DFT results

According to PBE, a Cu atom occupying an Au lattice site (next to 2 Ag and 10 Au) in AgAu$_{7}$ (Fm-3m) (1 in 28) has a mean density of states in a window of roughly ±0.4 eV centred on E$_{F}$ of 0.292 states/eV per atom.
According to PBE, ordered PbSe$_{0.2}$Te$_{0.8}$ (110) (I4/mmm) (9.6 Å film) has a CBM depth below vacuum of 3.62 eV.
At the PBEsol level, a sheet of ZrTiPt2Se4Te4 shows an enthalpy of mixing from the two-dimensional end members TiPtSe$_{2}$Te$_{2}$ and ZrPtSe$_{2}$Te$_{2}$ of the same structure type of 3.446 meV atom⁻¹.
According to PBE, WCrGe$_{2}$Si$_{2}$ (Amm2) has a lattice constant a of 4.569 Å, a b-axis length of 4.573 Å and a lattice constant c of 7.959 Å.
At the PET-MAD-S 1.6 (machine-learned potential) level, AlIn$_{5}$N$_{2}$As$_{3}$Sb (P1) shows a Debye temperature from elastic wave velocities of 269.8 K.
At the LDA level, In substituting for Cd in cubic perovskite CsCdF3 (Pm-3m) (1 in 7) shows a calculated width of the largest electronic gap close to E$_{F}$ of 2.792 eV and a calculated E$_{LUMO}$ − E$_{HOMO}$ of 0.000 eV.
According to PBE+D3(BJ), a free-standing 2D crystal of rhombohedral MoS$_{2}$ (4 layers) (remark: doubtful) has a valence band maximum below the vacuum level of 5.30 eV. Experimentally, MoS2 (2H monolayer, P63/mmc) has an ionisation energy of 6.02 eV (monolayer, UPS).
According to r²SCAN, tetragonal YBa$_{2}$Cu$_{3}$O$_{6}$ (101) (11.1 Å film) has a mean density of states in a window of roughly ±0.2 eV centred on E$_{F}$ of 0.359 states/eV per atom.
According to PBEsol, a N atom occupying a C lattice site in Ti$_{3}$C$_{2}$F (P-4m2) (1 in 8) has a mean density of states in a window of roughly ±0.4 eV centred on E$_{F}$ of 0.711 states/eV per atom.
At the PW91 level, MnO (R-3m) shows a maximum local spin moment of 4.268 μ_B. Measurements on it find an ordered moment of 4.7 μB (NaCl type, rhombohedrally distorted, for Mn).
According to PBEsol, Ca$_{2}$Ge$_{2}$Se$_{3}$Te$_{3}$ (010) (Cm) (7.2 Å film) has a CBM depth below vacuum of 4.37 eV.
According to LDA, hcp Ti (0001) (20.4 Å film) has a work function of 4.66 eV. In the lab, the (0001) surface of Ti (P63/mmc) shows a work function of 4.45 eV ((0001) face).
At the r²SCAN level, Nb$_{2}$V$_{2}$CN$_{3}$ (010) (Cm) (6.1 Å film) shows a mean density of states in a window of roughly ±0.2 eV centred on E$_{F}$ of 0.511 states/eV per atom.
At the PBE level, the (001) surface of rock-salt PbSe (Fm-3m) (12.2 Å film) shows a valence band maximum below the vacuum level of 4.27 eV.
According to PW91, a neutral missing Li atom (next to 3 Ag, 3 Al, 7 Li and 1 Sn) in AgLi$_{5}$AlSn (R3m) (32-atom cell, from the pure elements) (remark: doubtful: it includes the strain energy of another functional's geometry) has an E$_{form}$ of 1.13 eV.
According to rev-vdW-DF2, a sheet of WMoS2Te2 (Cm) (2 layers) has an average electron effective mass of 0.51 m₀.